Simulation summary

## Ca3CSe [Pm-3m, cubic]
rSCAN results
remark: without LO-TO splitting
top zone-centre optical mode: 379 cm^-1

## Al6N5P [P3m1, trigonal]
GGA-PBE results
E_f: -1.1 eV atom⁻¹

## ordered ZnSe0.6Te0.4 [Imm2, orthorhombic]
r²SCAN results
hole effective mass (harmonic mean over directions): 0.399 m_e

## Ge2MoCrTe6, sheet, +2% in-plane uniaxial strain perpendicular to the shortest lattice vector
PET-OMat-S (machine-learned potential) results
E_strain: 2.336 meV/atom
in-plane uniaxial stress (+ tensile, − compressive): 0.895 N/m

## 4H-SiC [P63mc], started as P63mc (form 1)
GGA-PBEsol results
calculated lowest direct bandgap: 3.234 eV
lab value: SiC (cubic, F-43m): smallest direct gap 6.0 eV (300 K)

## Fe3Ni2 [Fmmm], -0.5% biaxial strain in the (001) plane
rSCAN results
average DOS within approximately ±0.2 eV of the Fermi level: 0.732 states/eV per atom
electron spin polarization in an energy window around EF: -63.37 %
largest on-site spin moment: 2.745 μB
lab value: unstrained Fe0.6Ni0.4 (alloy, Fm-3m): ordered moment 2.44 μB (polycrystal, for Fe, 298 K, disordered, neutron scattering)

## Pb2SrBaO6 [Pmma, orthorhombic], Pmma ordered phase, 33% dissimilar pairs
HSE06@PBE results
calculated electronic band gap: 0.8 eV

## SnZrSSe3 [Pm]
rev-vdW-DF2 results
remark: doubtful
average DOS within approximately ±0.2 eV of the Fermi level: 0.168 states/eV per atom

## InCu2Ag3 [P-6m2, hexagonal], biaxial ε∥ = +3%, (0001) plane
LDA results
average DOS within approximately ±0.2 eV of the Fermi level: 0.292 states/eV per atom

## AlMn2Sb [P2_1, monoclinic]
LAK results
calculated electronic band gap: 0.0 eV

## MoCrN2 [P-3m1, trigonal]
PET-OMat-S (machine-learned potential) results
E_f: -0.5 eV atom⁻¹

## 1T-platinum(IV) selenide [P-3m1, trigonal]
LDA results
cell volume per atom: 19 Å3/atom
lab value: volume 20.18 Å³/atom (diffraction)